First-principles data

InGaAsBi in No. 25 (in the unit cell of InGaAsSb) was studied in SCAN, where its theoretical E_gap equals 0.00 eV.
Cd5S3Se2 in R3m (at 8 GPa) was studied in PBEsol, where its theoretical E_gap equals 0.81 eV.
WCrO6 in No. 99 (in the unit cell of WMoO6) was studied in revTPSS (remark: doubtful: the gap is so narrow that the bands may be crossed or inverted), where its theoretical E_gap equals 0.05 eV.
Within PBEsol, an atomically thin sheet of In3GaSe4 is found to have a theoretical E_gap of 1.64 eV.
As measured, MgSiO3 (enstatite, Pbca) has a band gap of 8.8 eV (300 K, normal-incidence specular reflectance). akimotoite (MgSiO3) in No. 148 was studied in HSE06@PBE, where its theoretical E_gap equals 8.15 eV.
Within HSE06@PBE, Cs2PbF6 in No. 225 (in the unit cell of Cs2GeF6) is found to have a theoretical E_gap of 5.53 eV.
As measured, MnO2 (β) has a band gap of 0.26 eV (thermal gap from intrinsic conduction, intrinsic conductivity vs temperature). MnO2 in No. 102 was studied in PBEsol+U, where its theoretical E_gap equals 0.59 eV.
Al4N3P in No. 6 (+0.5% equibiaxial strain in (001)) was studied in HSE06@PBE, where its theoretical E_gap equals 1.40 eV.
ZnV2O4 in I41/amd (+2.4% uniaxial strain along [110]) was studied in LDA, where its theoretical E_gap equals 0.00 eV.
AlGaAs2 in F-43m was studied in r2SCAN, where its theoretical E_gap equals 1.13 eV.
Within PBE, Pb5SSe4 in No. 139 (-2.25% equibiaxial strain in (110)) (remark: doubtful: so small a gap may close between the k-points) is found to have a theoretical E_gap of 0.08 eV.
Experimentally, FeS (hexagonal troilite, P-62c) has a band gap of 0.04 eV. Within optB88-vdW, FeS in No. 129 (remark: not the ground state; doubtful: it relaxed to a cell whose proportions differ from the given one's by over 8%) is found to have a theoretical E_gap of 0.00 eV.
Within r2SCAN, Ga2NAs in No. 8 (+1% equibiaxial strain in (001)) is found to have a theoretical E_gap of 0.00 eV.
Within BLYP, CoPd3Si8 in R-3m is found to have a theoretical E_gap of 0.00 eV.
An atomically thin sheet of Sn2SSe was studied in HSE06, where its theoretical E_gap equals 1.36 eV.
BaAl2ZrO6 in No. 123 was studied in HSE06, where its theoretical E_gap equals 3.05 eV.
K3Rb3Bi2 in No. 187 was studied in PBE+D3(BJ), where its theoretical E_gap equals 0.00 eV.
Within r2SCAN, Sn3SiC2 in No. 156 is found to have a theoretical E_gap of 0.00 eV.
Within HSE06@PBE, CdZnW2O8 in No. 3 (+2% uniaxial strain parallel to [010]) is found to have a theoretical E_gap of 4.66 eV.
Within HSE06@PBE, a sheet of Mo2S3Te (+3% biaxial strain in its plane) is found to have a theoretical E_gap of 1.39 eV.
HfSnS2Te2 in No. 156 (-0.5% equibiaxial strain in (0001)) was studied in optB88-vdW, where its theoretical E_gap equals 0.00 eV.
Experiment gives unstrained KTaO3 (Pm-3m) a band gap of 3.6 eV (powder, diffuse reflectance absorption spectroscopy). cubic KTaO3 (uniaxial strain ∥ [111]: -4.5%, transverse dimensions constant) was studied in GW (G0W0 from PBE), where its theoretical E_gap equals 3.33 eV.
TlSbTe2 in No. 166 was studied in TPSS, where its theoretical E_gap equals 0.20 eV.
SrCaSn2O6 in I-42m was studied in HSE06, where its theoretical E_gap equals 3.32 eV.
Au2HgSn in P-6m2 (at 0.5 GPa) was studied in r2SCAN, where its theoretical E_gap equals 0.00 eV.
Sn3SiO8 in No. 10 (in the unit cell of Sn3GeO8) was studied in r2SCAN, where its theoretical E_gap equals 1.24 eV.
RuMn3N in No. 5 was studied in PBEsol (remark: not the ground state; doubtful), where its theoretical E_gap equals 0.00 eV.
Within r2SCAN, NaLiNb2O6 in R3 is found to have a theoretical E_gap of 3.62 eV.
Within PBE+D3, Ca2CdGe in No. 69 is found to have a theoretical E_gap of 0.00 eV.
Within HSEsol, NaSnSb in No. 129 is found to have a theoretical E_gap of 0.00 eV.
Experiment gives unstrained TlInTe2 (I4/mcm) a band gap of 0.86 eV (indirect). TlSe-type TlInTe2 in I4/mcm (+1% biaxial strain in the (110) plane) was studied in PBE (remark: doubtful: so small a gap may close between the k-points), where its theoretical E_gap equals 0.03 eV.
Within PW91+U, CuRh2O4 in Fd-3m (at 9 GPa) is found to have a theoretical E_gap of 0.00 eV.